At the PBE level, the B_Si defect in HfSiO4 in I-4m2 (+1% biaxial strain in the (001) plane (indexed on the ordered cell), 1 in 4) shows an a-axis lattice constant of 5.888 Å, a c lattice constant of 7.932 Å, a ⟨dNN⟩ (dopant site, 4-fold coordination) of 1.467 Å and a relative change in volume per atom of -3.744 %. According to LDA, the (1 1 0) SnS2 surface in I-42d (5.7 Å thick film) has a mean nearest-neighbour distance of 2.367 Å, a distance between the top and bottom atomic planes of the slab of 3.930 Å and a closest atom–atom distance of 2.346 Å. At the PBE+D3(BJ) level, the (0 0 1) rocksalt RbF surface in Fm-3m (17.2 Å thick film) shows an ionization potential of 5.68 eV. According to PBE, B2 CoAl in Pm-3m has a mean atomic volume of 11.6 Å3/atom. According to PBE, RuCuAl4 in R-3m has a density of states N(E) averaged over approximately EF ± 0.4 eV of 0.386 states/eV per atom. According to LDA, the (1 0 0) Pt2Mo-type VNi2 surface (5.0 Å thick film) has a density of states N(E) averaged over approximately EF ± 0.2 eV of 1.545 states/eV per atom. At the PET-OMat-S (machine-learned potential) level, Sc2Ge2Se5 in P-3m1 (remark: doubtful: it includes the strain energy of another functional's geometry) shows an enthalpy of formation of -0.98 eV per atom. In the lab, WSi2 (I4/mmm) shows a work function of 4.7 eV (300 K). According to PBEsol, the (0001) hexagonal WSi2 surface (8.8 Å thick film) has a work function Φ of 4.36 eV. Experiment gives GeS (amorphous) a density of 3.31 g/cm³. At the PBEsol level, cubic GeS in Fm-3m shows an a-axis lattice constant of 5.336 Å, a ρ of 4.577 g/cc, a mean nearest-neighbour distance of 2.668 Å and a mean separation ⟨d⟩ between sulfur and its 6 closest neighbors of 2.668 Å. According to PBEsol, WVO4 in Pmn21 has a density of states N(E) averaged over approximately EF ± 0.4 eV of 0.455 states/eV per atom, a spin polarisation near the Fermi level of 32.36 % and a maximum local spin moment of 1.344 Bohr magnetons. At the HSE06 level, ScCdInO4 in R3m shows a calculated maximum bandgap in the neighbourhood of the Fermi energy of 2.823 eV and a calculated energy gap between occupied and unoccupied states of 2.823 eV. According to r2SCAN+D3(BJ)-ATM, a nanosheet of TiSnS2Se2 in Pm (3-layer stack) (remark: doubtful) has a work function Φ of 6.11 eV. In the lab, IrSi (Pnma) shows a work function of 5.08 eV (photoemission in UHV). At the PBE level, the (0 0 1) MnP-type IrSi surface (12.5 Å thick film) shows a work function Φ of 4.79 eV. According to PBE, the (0 0 1) SnGeO4 surface in P-421m (12.2 Å thick film) has an electron affinity (EA) of 5.73 eV. According to PBE, the (11-20) surface of Cs2PtC2 in P-3m1 (8.6 Å film) has a specific surface energy of 0.28 J/m2. At the PBEsol level, the (1 1 1) Li3As surface in Pm-3m (11.4 Å thick film) shows a specific surface energy of 0.53 J/m2. According to PBE, the Mg_Na defect in NaLiNb2O6 in R3 (1 out of 4) has an a-axis lattice constant of 5.346 Å, a c lattice constant of 13.97 Å, a ⟨dNN⟩ (dopant site, 6-fold coordination) of 2.170 Å and a relative change in volume per atom of -2.014 %. According to RPBE+D3, Cd4Te3S in P-43m has a mean atomic volume of 32.6 Å3/atom. At the PET-OMat-S (machine-learned potential) level, the (11-20) Ga2Al2SbAs3 surface in R3m (6.2 Å thick film) shows a specific surface energy of 0.59 J/m2. At the PBE level, the (1 0 0) Ru2NiSi6 surface in Immm (5.8 Å thick film) shows a calculated bandgap of 0.00 eV. At the PBE level, the Sb_P defect (site 2 of 2) in Ti2P in P31m (1 out of 9) (remark: doubtful: it includes the strain energy of another functional's geometry) shows a substitution energy of 2.25 eV. At the optB88-vdW level, molysite (FeCl3) in R-3 (remark: not the ground state) shows a total magnetic moment per atom of 1.25 Bohr magnetons per atom. At the PBEsol level, the (0 1 0) Ga5AsSb4 surface in Cm (8.5 Å thick film) shows a mean nearest-neighbour distance of 2.561 Å, a distance between the top and bottom atomic planes of the slab of 7.103 Å and a closest atom–atom distance of 2.435 Å. At the PBE+D3(BJ) level, the neutral Ta_Mo defect in MoTaS2Se2 in P-6m2 (cell size N_atoms = 24) (remark: doubtful) shows a density of states N(E) averaged over approximately EF ± 0.4 eV of 0.517 states/eV per atom.